312 MAX phase Ti3GeC2: theory against experiment

Lattice constant a: experiment: 3.08 Å (MAX phase) | calculated: LDA 3.041 Å; PBE0 3.068 Å; PBE 3.096 Å; AM05 3.059 Å; HSE06 3.071 Å; revPBE+D3 3.043 Å; OFR2 3.082 Å; vdW-DF2 3.163 Å; vdW-DF3-opt2 3.081 Å; RPBE 3.116 Å; PBEsol 3.065 Å; r²SCANh 3.082 Å; r2SCAN 3.091 Å; rev-vdW-DF2 3.085 Å
Young's modulus: experiment: 343 GPa (312 MAX phase); 347 GPa (polycrystal, 298 K, resonant ultrasound spectroscopy) | calculated: vdW-DF-cx 332 GPa; HSE06 350 GPa; rVV10 298 GPa; PBE0 342 GPa; PBEsol 336 GPa; optB86b-vdW 324 GPa; r²SCAN+D3 346 GPa; PBE 310 GPa; r²SCANh 348 GPa; r²SCAN+D4 338 GPa; revPBE 299 GPa; LDA 351 GPa; HSEsol 368 GPa; r2SCAN 332 GPa
Bulk modulus: experiment: 169 GPa (sound velocities) | calculated: PBE 175 GPa; LDA 201 GPa; OFR2 188 GPa; r²SCAN+D3 195 GPa; HSE06 195 GPa; PET-OMAD, Reuss's bound at 300 K, on a structure that the potential relaxed and DFT didn't 166 GPa; PBEsol 190 GPa; PBE0 195 GPa; r2SCAN 188 GPa; PET-OMat, Reuss's bound at 300 K, on a structure that the potential relaxed and DFT didn't 161 GPa; r²SCANh 193 GPa; B3LYP 174 GPa; PET-MAD, Reuss's bound at 300 K, on a structure that the potential relaxed and DFT didn't 170 GPa; r²SCAN+D4 191 GPa
Density: experiment: 5.55 g/cm³ (theoretical density from lattice parameters); 5.6 g/cm³ (312 MAX phase) | calculated: PBE 5.366 g/cm³; PBEsol 5.536 g/cm³; r2SCAN 5.42 g/cm³; r²SCAN+rVV10 5.45 g/cm³
Longitudinal speed of sound: experiment: 8.23 km/s (polycrystal, 96% dense, ultrasonic pulse-echo) | calculated: r2SCAN 8.28 km/s
Lattice constant c: experiment: 17.764 Å (powder X-ray diffraction); 17.76 Å; 17.8 Å (powder, energy-dispersive XRD); 17.807 Å (powder, X-ray diffraction) | calculated: r²SCAN+rVV10 17.76 Å; r²SCANh 17.76 Å; LDA 17.54 Å; PBE 17.9 Å; RPBE 18.03 Å; AM05 17.7 Å; BLYP 18.07 Å; r2SCAN 17.81 Å; BEEF-vdW 17.89 Å; LAK 17.93 Å; vdW-DF3-opt2 17.75 Å; PBEsol 17.71 Å; HSE06 17.78 Å; PBE0 17.77 Å